Cd2SiO4 (Fddd, #70) | HSEsol | B0 136 GPa [experiment: bulk modulus = 119.5 GPa (thenardite structure, high-pressure structure refinement)]
normal spinel MgAl2O4 | vdW-DF-cx | V/N 9.6 A^3/atom [experiment: volume = 9.42 Å³/atom (diffraction)]
MgS (F-43m), on the r2SCAN structure | QSGW with the vertex | calculated bandgap 5.58 eV
EuIr2Si2 (I4/mmm, #139) | revPBE | V/N 17.5 A^3/atom [experiment: volume = 16.78 Å³/atom (diffraction)]